Compound; Space group; Case; experiment; Method; Remark; Result
Sr2Ag4TeS3; Amm2; -; -; HSE06; -; calculated electronic band gap 1.4 eV
Mo₃Ru; Pm-3n; neutral antisite Mo on the Ru sublattice, 32-site supercell, μ_Ru at the Ru-rich limit; -; HSE06; doubtful: it includes the strain energy of another functional's geometry; E_f -0.1 eV
Ga₃Al₂PSb₄ (11-20); R3m; film 8.5 angstroms in thickness; -; HISS+SOC; doubtful: this k-mesh is coarse for a metal; valence band maximum below the vacuum level 5.4 eV
Fe₂Ir₅Ni₂; -; (001) film, slab thickness of about 11 Å, indexed in the ordered cell, Fe atoms nearest the surface replaced with Ru; -; HSE06; -; net magnetization 0.8 μB per atom
orthorhombic LuFeO3; Pnma; -; a = 5.215, b = 5.554, c = 7.564 Å (orthorhombic perovskite, Pbnm setting, powder XRD, on the paper's own axes), density = 8.46 g/cm³ (single crystal, X-ray density, X-ray diffraction); HSE06; -; "unit-cell parameter a 5.554 Å; lattice constant b 7.605 Å; lattice constant c 5.225 Å; crystal density 8.390 g/cm^3; nearest-neighbor distance averaged over all atoms 2.042 Å; minimum atomic pair distance r_min 2.001 Å"
Ta₃Ru₄Al; P4/mmm; -; -; PBEsol; -; volume per atom 15 Å³/atom
K4AgAu3C8; Fmmm; -; -; r2SCAN; -; formation energy referenced to the P42/mmc phases of KAgC₂ and KAuC₂ -0.474 meV per atom
strontium arsenide (010); Immm; film 8.9 angstroms in thickness; -; sX-LDA; -; CBM depth below vacuum 3.0 eV
AuAg₆Zn₂; -; (110) film, slab thickness of about 11 Å, indexed in the ordered cell, Ag atoms nearest the surface replaced with In; -; HISS; doubtful: the cells may differ in a second way, such as a distortion that only some of them made, so their differences needn't come from the stated change; work function φ 4.3 eV
Pd₆SiSb₂ (10-10); P-62m; film 18.1 angstroms in thickness; -; r2SCAN; -; "nearest-neighbor distance averaged over all atoms 2.536 Å; vertical distance between the film's topmost and bottommost nuclei 16.18 Å; minimum atomic pair distance r_min 2.390 Å"
quaternary Heusler CrFeCoGe (110); -; film 8.0 angstroms in thickness; -; PBEsol+DMFT; -; calculated electronic band gap 0.0 eV
Cd₃HgZn₂Se₆; Cm; neutral Zn vacancy (site 2 of 2), cell size N_atoms = 36; -; HSE06; -; "calculated max. energy gap near EF 1.454 eV; calculated energy separation between the highest filled and lowest empty states 0.000 eV"
rock-salt ZrN; Fm-3m; -; band gap = 0 eV (a metal, no gap); MVS; -; calculated electronic band gap 0.0 eV
wolframite-type scandium niobate; -; -; band gap = 4.8 eV (monoclinic wolframite-type, powder, UV-vis diffuse reflectance); DD-r2SCANH+SOC; -; "calculated max. energy gap near EF 5.876 eV; calculated energy separation between the highest filled and lowest empty states 5.876 eV"
Li₃VOF₅; P1; -; -; r2SCAN; -; highest spin magnetic moment among all atomic sites 0.803 Bohr magnetons
LaAuAs; P63/mmc; -; -; LDA; -; DOS within ~0.4 eV of EF 0.663 states/eV per atom
In₂BiTe (001); Cmcm; film 9.2 angstroms in thickness; -; WC; -; work function φ 4.2 eV
Li₂Ba₂ZrS₅; C2/m; -; -; DD-r2SCANH; -; "calculated max. energy gap near EF 2.439 eV; calculated energy separation between the highest filled and lowest empty states 2.439 eV"
C15 NbCr₂; Fd-3m; Pb substituting for Cr, 1 in every 16 substituted; -; LAK; -; DOS within ~0.4 eV of EF 0.840 states/eV per atom
KTlCu₂Cl₄ (100); I222; film 11.0 angstroms in thickness; -; HSE06; -; CBM depth below vacuum 3.1 eV
SrCa₂Zn₂; I4/mmm; -; -; PBEsol; -; formation energy -0.1 eV/atom
Ti₂Ru₃Ir₃Al₄; Imm2; Fe substituting for Ir (next to 6 Al, 4 Ir, 2 Ru and 2 Ti), 1 in every 6 substituted; -; r2SCAN+rVV10; -; ΔE_sub 1.9 eV
Nb₂MoCN₂; P3m1; Sb substituting for Nb (next to 3 C and 3 N), 1 in every 8 substituted; -; AM05; doubtful: it includes the strain energy of another functional's geometry; ΔE_sub 4.7 eV
inverse Heusler Mn₂CoSi; F-43m; -; -; r2SCAN-L; doubtful; net magnetization 0.8 μB per atom
Au2SeCl2; P-1; -; -; r2SCAN+D3(BJ); -; formation energy -0.3 eV/atom
Sr2Cu4AlGe3; C222; Ni substituting for Cu (site 3 of 3), 1 in 12; -; HSE06; -; DOS within ~0.4 eV of EF 0.354 states/eV per atom
AlB₂P₂As; C2; -; -; HSE06; -; minimum atomic pair distance r_min 1.992 Å
Ti₂NbMo₃ (010); Amm2; film 6.5 angstroms in thickness; -; r2SCAN+SOC; doubtful: it includes the strain energy of another functional's geometry; surface formation energy 2.6 J m-2
Mg₅AgSn₄; P4/mmm; -; -; PET-OMAD-S (machine-learned potential); -; "elastic stiffness c44 10.47 GPa; VRH Poisson's ratio 0.390; speed of sound (longitudinal, polycrystalline) 3.509 km/s; isotropic aggregate VS 1.488 km/s; Debye temperature ΘD from the average sound velocity 178.8 K"
RbAlS₂; Ama2; P substituting for S (5-fold site), 1 in every 16 substituted; -; HISS; doubtful; calculated max. energy gap near EF 2.503 eV
GdAgCu₄; F-43m; Mn substituting for Cu, 1 in every 16 substituted; -; HSE06; -; ΔE_sub 0.3 eV
LaPd₆In; P4/mmm; neutral Pd vacancy (next to 2 In, 2 La and 8 Pd), supercell size: 32 atoms, reference: pure elements; -; PBEsol; -; E_f 1.3 eV